First-principles data

Compound  Symmetry  System  Method  Remark  Result  lab value
TaTi$_{2}$NbO$_{8}$  Pmmm  -  HSE  -  theoretical band gap 0.00 eV  -
Mg$_{4}$ZnO$_{5}$  I4/m  +2% biaxial strain in the (001) plane  GGA-PBEsol  -  E$_{strain}$ 6.529 meV per atom; average of the two in-plane principal stresses (tension taken as positive) 5.556 GPa  -
thallium hexafluoroarsenate  R$\bar{3}$  -  GGA-PBE  -  hole effective mass (harmonic mean over directions) 3.035 m_0  -
Cu$_{3}$In$_{2}$GaSe$_{6}$  P$\bar{4}$m2  +0.5% biaxial strain in the (001) plane  GGA-PBEsol  -  E$_{strain}$ 0.226 meV per atom; average of the two in-plane principal stresses (tension taken as positive) 0.347 GPa  -
Zr$_{4}$CdGeC$_{2}$  P$\bar{6}$m2  on the lattice of Zr4ZnGeC2  GGA-PBE  -  theoretical band gap 0.00 eV  -
BaSrTi2O6  Pm  +1.6% biaxial strain in the (100) plane  GGA-PBEsol  -  longest Ti bond length in the first coordination shell 2.250 Å; out-of-plane strain normal to (100) -1.583 %  -
GeSSe  -  atomically thin sheet, +0.8% biaxial strain in its plane  HSE  doubtful  VBM depth below vacuum 6.14 eV  -
calcite-type gallium borate  -  -2.4% biaxial strain in the (0001) plane  LDA  -  theoretical band gap 4.39 eV  -
Th$_{3}$Ge$_{2}$  P4/mbm  -2.25% biaxial strain in the (001) plane  r²SCAN  -  out-of-plane strain normal to (001) 2.189 %  -
rutile magnesium fluoride  P4$_{2}$/mnm  -1.2% biaxial strain in the (001) plane  GGA-PBEsol  -  theoretical min. direct gap 6.998 eV  unstrained MgF2 (P42/mnm): band gap 12.4 eV (reflectance)
In2Ga5N7  I-4m2  -  SevenNet-0+D3(BJ) (machine-learned potential)  without LO-TO splitting  top zone-centre optical mode 634 cm⁻¹  -
alpha-tin monoxide  P4/nmm  +1.5% biaxial strain in the (001) plane  r2SCAN+rVV10  -  theoretical band gap 0.26 eV  unstrained SnO (P4/nmm): band gap 0.7 eV
Fe5Co3PtNi  Amm2  +2% biaxial strain in the (001) plane  GGA-PBE  -  net magnetic moment μ 1.90 Bohr magnetons per atom  -
Te  Pm-3m  +3.38% shear strain between [100] and [001]  revPBE  -  density of electronic states g(E) within roughly 0.2 eV on either side of the Fermi level 0.541 states/eV per atom; average band velocity magnitude at E$_{F}$ 16.09 10⁵ m/s  -
Ca2PbHfO6  I4/m  -  r²SCAN  -  theoretical band gap 2.85 eV  -
YIn4N5  I4/m  -  GGA-PBEsol  -  average electron effective mass 0.11 m_0  -
Ga$_{2}$ScInO$_{6}$  R3  -1% biaxial strain in the (0001) plane  GGA-PBEsol  -  cell length a 5.134 Å; cell length c 14.14 Å; calculated density 6.098 g/cm3; mean distance to the closest neighbouring atom 1.966 Å; d$_{min}$(Ga–first shell) 1.937 Å; longest Ga bond length in the first coordination shell 2.059 Å  -
Li2TiWO6  Pmm2  -  r²SCAN  doubtful  average electron effective mass 0.59 m_0  -
lithium cuprate  Immm  -  PBEsol+U  -  largest atomic spin magnetic moment 0.605 Bohr magnetons  ordered moment 0.963 μB (orthorhombic Immm, single crystal, for Cu, 2 K, single-crystal neutron diffraction)
B2 TiRu  Pm-3m  +1.2% uniaxial strain along [110]  GGA-PBE  -  frequency of the lowest Γ-point optical mode (negative values denote imaginary frequencies) 212.8 cm⁻¹  -
SrPbTi2O6  Imm2  -1.5% uniaxial strain along [001]  r²SCAN  -  E$_{strain}$ 1.487 meV per atom; σ (uniaxial, tension positive) -2.668 GPa  -
Mg6SeSTe4  P3, #143  -  LDA  -  formation energy per atom -1.00 eV/atom  -
MgZnO$_{2}$  P3m1  -  RPBE  -  frequency of the lowest Γ-point optical mode (negative values denote imaginary frequencies) 133.9 cm⁻¹  -
bcc Fe  Im-3m  -  r2SCAN+rVV10  -  bulk modulus 179 GPa  bulk modulus 170 GPa (α)